Simulation summary

Cd₂Sn₂P₃Sb (C2), +4.5% (010) biaxial strain; r²SCAN; minimum optical phonon frequency ω_min at the Γ point (imaginary modes negative) 52.46 1/cm
BaMg₂P₂ (Fddd); LDA; mean atomic volume 24 Å3/atom
CsK₂TlF₄ (Cm); r²SCAN+D3(BJ)-ATM; formation energy from the elements -2.6 eV per atom
Na₂YBiSe₄ (P2/m); MACE-MPA-0 (machine-learned potential); mean atomic volume 27 Å3/atom
TiP2O6F2 (P-3); rVV10 (remark: without LO-TO splitting); top zone-centre optical mode 1082 1/cm
ScIn₂GaO₆ (P6̄m2); r²SCAN; formation energy from the elements -2.4 eV per atom
Sc₄Al₃GaO₁₂ (P1̄); SevenNet-0 (machine-learned potential); formation energy from the elements -3.1 eV per atom
Zn2TiO4 (Imma); PBEsol+U; computed lowest direct bandgap 2.392 eV; vs observed: Zn2TiO4 (cubic inverse spinel, Fd-3m): optical gap 3.44 eV (direct Tauc plot, phase assigned within multiphase powder, diffuse reflectance Tauc plot)
Sn₅C (P3m1); WC; computed band gap 0.0 eV
Sc₄SbTe₄ (C2/m), uniaxial strain ε = -3% along [001]; PET-MAD-S 1.6 (machine-learned potential) (remark: without LO-TO splitting); top zone-centre optical mode 224 1/cm
ZnCdHfO₄ (Amm2); M11-L; CBM effective mass 0.31 m_0
Rb₂ZrI₆ (Fm3̄m); PBEsol; mean atomic volume 42 Å3/atom
Ga2Sb2TeS3Se2 (P1); WC; computed band gap 1.1 eV
CaAl₂Si₂ (P6₃/mmc); PET-OMAD-S (machine-learned potential); mean atomic volume 21 Å3/atom; vs observed: CaAl2Si2 (P-3m1): volume 21.11 Å³/atom (diffraction)
cubic perovskite BaMoO3 (Pm-3m); SCAN; density of states within about 0.2 eV of the Fermi energy 0.378 states/eV per atom
Ti2Zn2Sn (Cmmm); PET-OMat-S (machine-learned potential); Hill shear modulus 49.53 GPa; Hill-averaged Young's modulus 127.9 GPa; Hill-averaged Poisson ratio 0.291; polycrystalline P-wave velocity 4.987 km/s; polycrystalline shear wave velocity 2.706 km/s; Θ_D (elastic) 350.0 K
WSe₂ (R3m), in the WS₂ lattice; HSE06; computed lowest direct bandgap 2.272 eV; vs observed: WSe2 (P63/mmc): smallest direct gap 1.69 eV (as the energy of the A exciton, extrapolated to 0 K, by reflectance contrast spectroscopy, on a flake 20 nm thick)
WC-type HfS; HSE06; density of states within about 0.4 eV of the Fermi energy 0.076 states/eV per atom; maximum phonon frequency at Γ (simulation cell) 357.5 1/cm
Ti3Si4C7 (R3m), +1% biaxial strain in the (10-10) plane; BEEF-vdW; mean atomic volume 12 Å3/atom
Sr₂Au₂AsPO₈ (Amm2); r²SCAN; mean atomic volume 15 Å3/atom
SnSi₅C₆ (P4̄m2); GFN1-xTB (tight binding); bulk modulus K 197 GPa
In₂GaSb₃ (P3m1); r²SCAN+SOC; formation energy from the elements -0.2 eV per atom
SmYO₂Br₂ (Imma), +0.5% (001) biaxial strain; rVV10; largest single-site spin moment (m_max) 4.952 μ_B
Ti2WAl5 (Pmmm); MACE-MPA-0 (machine-learned potential); formation energy from the elements -0.3 eV per atom
TiMoS₂Te₂ (P6̄m2); vdW-DF-C09; net spin moment 0.0 μB per atom
PtPd₂ (Cmcm), ε = -4.5% along [001], all other strain components zero; PBEsol; minimum optical phonon frequency ω_min at the Γ point (imaginary modes negative) 109.1 1/cm
HfTiN2S (I4mm); MS0; mean atomic volume 18 Å3/atom
BaCu2P4 (I4/mmm); MACE-MPA-0 (machine-learned potential); stiffness matrix element C44 33.02 GPa; Hill-averaged Poisson ratio 0.419; polycrystalline P-wave velocity 4.105 km/s; polycrystalline shear wave velocity 1.529 km/s; Θ_D (elastic) 190.3 K
LiNi₂Si (Fm3̄m); r²SCAN; formation energy from the elements -0.5 eV per atom
Rb₂TeF₄Br₂ (I4/mmm); r²SCAN; mean electronic dielectric constant ε_∞ 2.838; orientationally averaged refractive index in the long-wavelength limit 1.685; signed birefringence (n_ε − n_ω) 0.487
Al₄P₂AsSb (I4̄); PBEsol (remark: without LO-TO splitting); top zone-centre optical mode 420 1/cm
Be3CdZn3Te7 (R3m); PBEsol; minimum optical phonon frequency ω_min at the Γ point (imaginary modes negative) 23.20 1/cm; mean electronic dielectric constant ε_∞ 8.372; directionally averaged lattice thermal conductivity κ_L at room temperature 8.022 W/(m·K); κ_L perpendicular to c at room temperature 9.471 W/(m·K); lattice contribution to the c-axis thermal conductivity at room temperature 5.123 W/(m·K); average lattice thermal conductivity of the isotopically pure crystal at room temperature 8.487 W/(m·K)